Simulation summary

* HfZr3O8 [C222]: HSE calculated direct band gap 5.650 eV
* WSeS [P-6m2]: GGA-PBE calculated direct band gap 1.520 eV; vs measured: WSeS (alloy, P63/mmc): optical gap = 1.77 eV (1 layer, micro-photoluminescence peak)
* Ge₃SiO₈ [P2/m], -0.8% uniaxial strain along [001]: PBE+D3(BJ) calculated direct band gap 1.836 eV
* trigonal potassium hexafluorogermanate, +1.5% uniaxial strain along [0001]: LDA calculated direct band gap 6.189 eV
* SnSSe [Cc]: GW (G0W0@PBE) calculated direct band gap 2.009 eV
* WMoS₂Se₂ [P3m1], -1% biaxial strain in the (0001) plane: PBE+D3(BJ) calculated direct band gap 1.149 eV; vs measured: WMoS2Se2 (alloy, P63/mmc): optical gap = 1.74 eV (nanostructure, UV-Vis absorbance)
* magnesium zinc oxide (Mg₃ZnO₄) [Pm3̄m]: HSEsol calculated direct band gap 5.152 eV
* magnesium germanium nitride [R3m]: r²SCAN calculated direct band gap 0.650 eV; vs measured: MgGeN2 (Pna21): band gap = 4.28 eV (film, optical transmittance)
* hafnium tin oxide (HfSnO₄) [Cmmm], +1.6% biaxial strain in the (100) plane: GW (G0W0@PBE) calculated direct band gap 3.461 eV
* HfZrS4 [P-3m1]: PBE0@PBE calculated direct band gap 3.256 eV
* indium oxide [C2/m]: HSE calculated direct band gap 2.205 eV; vs measured: In2O3 (cubic bixbyite, Ia-3): band gap = 2.7 eV (single crystal, photoemission)
* SrPbZrTiO₆ [P4mm], +3% uniaxial strain along [001]: HSE calculated direct band gap 3.937 eV
* Cd3ZnTe2Se2 [Cmm2], +1.5% uniaxial strain along [010]: B3LYP calculated direct band gap 1.865 eV
* antifluorite lithium telluride: HSE06@PBE calculated direct band gap 4.036 eV
* CaCNP [R3m]: WC calculated direct band gap 1.709 eV
* barium triselenide [P4̄2₁m], +2.25% biaxial strain in the (001) plane, other dimensions held: HSE06@PBE calculated direct band gap 1.877 eV; vs measured: unstrained BaSe3 (P-421m): smallest direct gap = 1.7 eV (powder, optical absorption edge)
* calcium strontium hafnium oxide (CaSrHf₂O₆) [P4/mmm]: revPBE calculated direct band gap 4.103 eV
* Al₃PAsSb [P3m1]: GW (G0W0@PBE) calculated direct band gap 1.119 eV
* antimony oxybromide, sheet: HSE calculated direct band gap 3.776 eV
* Ba2BiTaO6 [Pmm2]: r2SCANh calculated direct band gap 3.225 eV; vs measured: Ba2BiTaO6 (R-3): band gap = 3.2 eV (film, 40 nm, optical absorption)
* magnesium selenide [P6₃mc], +3.6% shear strain between [11-20] and [1-100]: SCAN calculated direct band gap 3.111 eV; vs measured: unstrained MgSe (zinc blende, F-43m): band gap = 4.05 eV (300 K)
* strontium zirconium lead oxide (Sr₂ZrPbO₆) [P4/mmm]: LDA calculated direct band gap 1.113 eV
* magnesium lead zirconium oxide (MgPbZr₂O₆) [Pmm2]: HSE06@PBE calculated direct band gap 4.528 eV
* potassium copper arsenide (K₃Cu₃As₂) [R3̄m], -1.5% biaxial strain in the (0001) plane: r²SCAN calculated direct band gap 1.358 eV